Calculated properties

crystal; symmetry; system; theory; remark; computed band gap [eV]; experimental value
tetragonal InAuBaGe2; I-4m2, #119; at the lattice parameters of BaAuAgGe2; PBEsol; -; 0.00; -
w-BN; -; (11-20) plane strained biaxially by +1%, remaining dimensions unchanged; r2SCAN+D3(BJ); -; 5.70; unstrained BN (hexagonal, P63/mmc): band gap 6.4 eV (approximate)
Al2AsSb; Pmn21; at 6 GPa; HSE06; -; 1.35; -
trigonal Si2GeSn; P3m1, #156; -; HSE06; doubtful; 0.27; -
orthorhombic SeO2; Ama2, #40; -; HSE12; -; 5.41; -
monoclinic SnCdSiO5; C2/c, #15; external pressure of 8 GPa; M06-2X; -; 8.04; -
tetragonal SnZnCu2S4; P-42m, #111; -; HSE06; -; 0.98; -
Cu2ZnSiSSe3; Cm; +1.6% biaxial strain in the (001) plane; r2SCAN+D3(BJ); -; 0.97; -
LiPd2Si; Fm-3m; -; HSE06; -; 0.00; -
orthorhombic Sn2SrSe3; Immm, #71; -; HSE03; -; 0.88; -
orthorhombic VTa2N3; Ima2, #46; -; PBEsol+DMFT; -; 0.00; -
ottemannite Sn2S3; -; ε_biax = -1% in the (001) plane; DD-RSH-CAM+SOC; -; 1.32; unstrained Sn2S3 (Pnma): band gap 1.14 eV (powder, optical measurement)
tetragonal AlScCuAgS4; I-4, #82; -; SOGGA11; -; 1.68; -
rhombohedral GdKTe2; R-3m, #166; -; TASK; -; 2.03; -
SrCaSn2O6; Amm2; -; HSE06; -; 4.25; -
MnN; P-62m; -; LDA; -; 0.00; -
hexagonal Ga2TeS; P63mc, #186; external pressure of 3 GPa; DD-r2SCANH; -; 1.44; -
trigonal Ga2InSc3N6; P3m1, #156; at the lattice parameters of Sc3InAl2N6; HISS; -; 2.17; -
tetragonal Al3NAs2; I-4m2, #119; under uniaxial strain of +0.75% in the [110] direction; HSE06; -; 1.02; -
LaAgOS; Cmme; -; HSE06; -; 2.62; -
orthorhombic Al4CO4; Cmc21, #36; under uniaxial strain of +1% in the [010] direction; r2SCAN+D3(BJ)-ATM; -; 4.38; -
monoclinic K2S2O5; P21/m, #11; ε_biax = -1.5% in the (001) plane; rSCAN; -; 3.92; -
delta-TiN; -; ε_biax = +1.5% in the (001) plane; optPBE-vdW; -; 0.00; unstrained TiN (rock-salt (B1), Fm-3m): band gap 0 eV (a metal, no gap)
tetragonal NiLaY2; P4mm, #99; -; HSE06; -; 0.00; -